DFT results

1. galena (PbS) [Fm-3m]: DFT-LDA volume 24.8 Å³ per atom [experiment: volume 25.91 Å³/atom (150 K, diffraction)]
2. ordered ZrSi0.5Ge0.5 [Pmn2_1, no. 31]: DFT (PBEsol) volume 17.8 Å³ per atom
3. ordered Zr0.25Ti0.75O2 [P-4m2, no. 115], -1.2% isotropic strain within the (110) plane: PET-OMAD-S (machine-learned potential) volume 11.9 Å³ per atom
4. ordered Ga0.5Al0.5P [P3m1, no. 156]: DFT (PBEsol) volume 20.3 Å³ per atom
5. Ti2SrBaO6 [Fm-3m, no. 225], +1.2% isotropic strain within the (110) plane: rigid-ion Morse (force field) volume 12.7 Å³ per atom
6. Pb2SbVO6 [Pmm2, no. 25], under uniaxial strain of -1% in the [010] direction: SevenNet-0 (machine-learned potential) volume 13.4 Å³ per atom
7. Al4Ga4NP7 [Cm, no. 8]: PET-OMAD-S (machine-learned potential) volume 19.0 Å³ per atom
8. MoZrO5 [I4mm, no. 107]: SevenNet-l3i5 (machine-learned potential) volume 20.2 Å³ per atom
9. PtBi4 [P4/nbm]: DFT (PBEsol) volume 27.6 Å³ per atom
10. MgLa2S4 [Fd-3m], at 3 GPa: DFT (PBEsol) volume 26.1 Å³ per atom
11. Zn2SnGeO6 [R3], +2.25% biaxial strain in the (0001) plane: rigid-ion Morse (force field) volume 10.8 Å³ per atom
12. Sn2GeSiO6 [R3, no. 146]: DFT (PBEsol) volume 14.1 Å³ per atom
13. 2H-WSe2, -1.2% isotropic strain within the (0001) plane: r2SCAN+D3(BJ)-ATM volume 20.4 Å³ per atom [experiment: unstrained WSe2 (P63/mmc): volume 20.26 Å³/atom (diffraction)]
14. Rh2BaB2 [I4/mmm, no. 139]: PET-OMat-S (machine-learned potential) volume 17.9 Å³ per atom [experiment: volume 17.24 Å³/atom (diffraction)]
15. PtSnS4 [P3m1, no. 156]: r2SCAN+D3(BJ) volume 21.1 Å³ per atom
16. chalcopyrite ZnGeAs2 [I-42d, no. 122], under uniaxial strain of -3% in the [001] direction: DFT (r2SCAN) volume 22.2 Å³ per atom [experiment: unstrained ZnGeAs2 (I-42d): volume 22.40 Å³/atom (diffraction)]
17. ReO3-type WO3, under uniaxial strain of -3% in the [110] direction: WC volume 13.7 Å³ per atom [experiment: unstrained WO3 (P21/c): volume 13.22 Å³/atom (diffraction)]
18. Hg2Pd2Y3Li [R-3m, no. 166]: DFT (PBE) volume 24.8 Å³ per atom
19. Mn2K3CsF12 [P-4m2, no. 115]: PBE+U volume 17.7 Å³ per atom
20. Ga3P2As [I-4m2]: vdW-DF2 volume 23.8 Å³ per atom
21. orthorhombic PtSi [Pnma]: revTPSS volume 14.8 Å³ per atom [experiment: volume 14.79 Å³/atom (diffraction)]
22. ZnCdPBr [R3m, no. 160]: DFT-LDA volume 20.1 Å³ per atom
23. GdCo5 [P6/mmm]: DFT (PBE) volume 13.9 Å³ per atom [experiment: volume 14.16 Å³/atom (diffraction)]
24. PdPtGeSi [Pmc2_1, no. 26], under uniaxial strain of +1.6% in the [001] direction: MACE-MPA-0 (machine-learned potential) volume 15.8 Å³ per atom